| formula | symmetry | case | experiment | functional | remark | average volume per atom [Å³ per atom] |
|---|---|---|---|---|---|---|
| Mn3Sn | Pm-3n | - | Mn3Sn (P63/mmc): volume = 15.77 Å³/atom (diffraction) | DFT (PBEsol) | not the ground state | 13.1 |
| Cu6SnMoS8 | F-43m | at 2 GPa | - | DFT (PBEsol) | - | 18.7 |
| CuPN2 | I-42d | -1.6% uniaxial strain along [001] | - | PET-OMat-S (machine-learned potential) | - | 9.7 |
| LiCoN | Pmn21 | (010)-plane biaxial strain: +4.5% | - | DFT (PBEsol) | - | 9.8 |
| MgV3N | Pm-3m | - | - | MS0 | - | 12.9 |
| KReF6 | Fm-3m | - | - | DFT (PBEsol) | - | 22.9 |
| Pt5Cu2Al7 | Cmmm | (001)-plane biaxial strain: -2.4% | - | PET-OMat-S (machine-learned potential) | - | 14.2 |
| SrCaY4O8 | Amm2 | -1.2% biaxial strain in the (001) plane | - | DFT (r2SCAN) | - | 14.3 |
| Sn4SiCGe4 | P1 | - | - | PET-OMat-S+D3(BJ) (machine-learned potential) | - | 23.9 |
| Au3InSb2 | Cmcm | +1% uniaxial strain along [100] | - | DFT (PBEsol) | - | 22.8 |
| Cr3Te2Se2 | C2/m | ↑↓↑↓ spin stacking of (010) planes | - | DFT (PBEsol) | - | 19.7 |
| Mg2SnSiAs4 | I-4 | (100)-plane biaxial strain: -2% | - | DFT (PBEsol) | - | 25.0 |
| CdTiTeO6 | P312 | - | - | DFT (PBEsol) | - | 12.3 |
| Sc2SbAs | R-3m | - | - | DFT (r2SCAN) | - | 23.0 |
| Hf6CoGa2 | P-62m | under 16 GPa pressure | - | DFT (r2SCAN) | - | 17.1 |
| Sc2FeGa4Sn2 | I4/mmm | (001)-plane biaxial strain: +0.75% | - | DFT (PBEsol) | - | 18.7 |